First-principles data

Ta7Co [Pm-3, cubic], under biaxial strain of +1.5% in the (001) plane | r²SCAN | average volume per atom: 17.6 A^3/atom
VPt5 [P4/mmm] | LDA (remark: doubtful: it includes the strain energy of another functional's geometry) | ΔH_f: -0.28 eV/atom
Cs2USe4 [I4/mmm, tetragonal] | SevenNet-0 (machine-learned potential) | ΔH_f: -1.20 eV/atom
FeCo2Pt4Ni [P2/m], +1% biaxial strain in the (100) plane | PBEsol+DMFT | largest long-lived d-shell local moment in the paramagnetic state: 2.667 μ_B | largest instantaneous d-electron local moment: 2.881 μ_B
hafnon (HfSiO4), -0.75% [110] uniaxial strain | r²SCAN | average volume per atom: 10.7 A^3/atom [measured: unstrained HfSiO4 (I41/amd): volume = 10.73 Å³/atom (diffraction)]
LaNiCuSi2 [P4/nmm, tetragonal] | SevenNet-0 (machine-learned potential) | bulk modulus K: 114 GPa
Pt5SSe8Te [P3m1, trigonal], under biaxial strain of +0.75% in the (0001) plane | vdW-DF2 | density of electronic states g(E) within roughly 0.4 eV on either side of the Fermi level: 0.276 states/eV per atom
Ru2CoNi2Al3 [R3m, rhombohedral] | r²SCAN | lowest zone-center optical phonon frequency (negative if imaginary): 128.2 1/cm
Pd2B [I4/mcm, tetragonal] | PBEsol | ΔH_f: -0.15 eV/atom
FePt2Pd [Pmmm, orthorhombic], same cell size and shape as FePt2Ni | rVV10 | net magnetization: 0.91 μB per atom
MnAl12 [Im-3, cubic], +1.5% [111] uniaxial strain | r²SCAN | density of electronic states g(E) within roughly 0.4 eV on either side of the Fermi level: 0.274 states/eV per atom | strain-induced change in total energy: 2.056 meV atom⁻¹ | uniaxial tensile stress (negative in compression): 2.768 GPa
MnTcF6 [Fm-3m], spins alternating (001) planes | PBEsol | net magnetization: 0.00 μB per atom